First-principles data

With PBEsol, we obtain for the (11-20) face of AlIn₂Sb₃ in P3m1 (6.8 Å thin film) (remark: doubtful: the gap is so narrow that the bands may be crossed or inverted) a calculated band gap of 0.1 eV.
Calculations on the (100) face of GeO₄Sn in Cmmm (9.7 Å thin film) with HSE06@PBE yield a calculated band gap of 2.1 eV.
Calculations on the (0001) face of rhombohedral yttrium oxyfluoride (6.3 Å thin film) with HSE06@PBE yield a calculated band gap of 6.2 eV. When bulk YOF (R-3m) is measured, the band gap is 7.2 eV (powder).
Calculations on the (010) surface of NbWGe2Si2 in Cm (8.2 Å film) with PBEsol yield a calculated band gap of 0.0 eV.
With PBE, we obtain for MgSnO₃ (magnesium metastannate) in R32 a calculated band gap of 2.1 eV. Measurements on MgSnO3 (phase not stated) find an optical gap of 3.38 eV (film, direct allowed, spray-deposited from 1:1 Mg:Sn solution, annealed at 500 C, Tauc plot).
Calculations on the (110) surface of NbMo in Pm-3m (9.1 Å film) with RPBE yield a calculated band gap of 0.0 eV.
Calculations on Co₂PtSi₆ in Immm with r2SCAN yield a calculated band gap of 0.0 eV.
Calculations on CsPbCl2F in Cmmm with HSE06@PBE yield a calculated band gap of 3.3 eV.
Calculations on the (100) surface of TaNbP2 in Imm2 (8.3 Å film) with HSE03 yield a calculated band gap of 0.0 eV.
With LDA, we obtain for BiInSb2Te6 in Cm a calculated band gap of 0.0 eV.
Calculations on AlIn5PNAs3Sb in P1 with r2SCAN yield a calculated band gap of 0.0 eV.
With HSE03, we obtain for GeO₄Si in P2/c a calculated band gap of 4.5 eV.